DFT results

When TiPtS2Se2 in P-3m1 (-2.25% biaxial strain in the (11-20) plane) is calculated with B3LYP, the calculated minimum vertical band gap is 0.538 eV.
When CaYB2Se6 in R-3 is calculated with r2SCAN, the volume per atom is 26 Å3/atom.
When Hg2SnS2Te in I4/mmm is calculated with EV93, the DOS within ~0.2 eV of E_F is 0.249 states/eV per atom.
When RbKMgSnTe4 in P422 is calculated with PBEsol, the volume per atom is 34 Å3/atom.
We ran LAK on NbCoGe in Pnma (remark: doubtful: it includes the strain energy of another functional's geometry) and found that its formation energy is -0.3 eV/atom.
We ran PBEsol on the hafnium tungsten oxide HfW3O8 in C222 and found that its DOS within ~0.4 eV of E_F is 0.285 states/eV per atom.
We ran LDA on Sn4S2OSe3Te2 in Pm (biaxially strained by +1.6% in the (001) plane) and found that its DOS within ~0.4 eV of E_F is 0.239 states/eV per atom.
We ran r2SCAN+D3(BJ) on C14H16Cu2N8S4 in P-1 (external pressure of 0.5 GPa) and found that its lowest optical phonon frequency at Γ (imaginary shown as negative) is 60.56 1/cm.
We ran HSE06 on Ca4GeTe2S3 in C2 ([100] axis strained uniaxially by -1.6%) and found that its calculated energy gap is 2.5 eV.
We ran r2SCAN on Li2SrSnSe4 in I-42m and found that its formation energy is -1.3 eV/atom.
When the calcium cadmium zinc selenide CaCdZnSe3 in Imm2 is calculated with PBEsol (remark: without LO-TO splitting), the highest-frequency Γ mode without LO–TO splitting is 254 1/cm.
We ran LDA on PbN3I in P21/m (remark: doubtful: it includes the strain energy of another functional's geometry) and found that its formation energy is -0.1 eV/atom.
We ran MACE-MPA-0 (machine-learned potential) on intermetallic Ni2CuIn2 in P-3m1 (biaxially strained by -1.5% in the (0001) plane) and found that its elastic strain energy is 3.894 meV/atom and its mean biaxial stress (tension positive) is -2.542 GPa.
When scheelite-type scandium vanadate (biaxially strained by +0.5% in the (001) plane) is calculated with r2SCAN, the volume per atom is 11 Å3/atom. In the lab, unstrained ScVO4 (I41/amd) shows a volume of 11.72 Å³/atom (diffraction).
When molybdenum ditelluride (MoTe2) in P63mc (lattice parameters set to TiTe2 values) is calculated with HSE06, the calculated energy gap is 0.3 eV. As measured, unstrained MoTe2 (2H (alpha), P63/mmc) has a band gap of 0.96 eV (77 K, scanning tunneling spectroscopy).
We ran LDA on the zirconium palladium oxide ZrPd2O6 in P-31m and found that its Θ_D (elastic) is 550.6 K.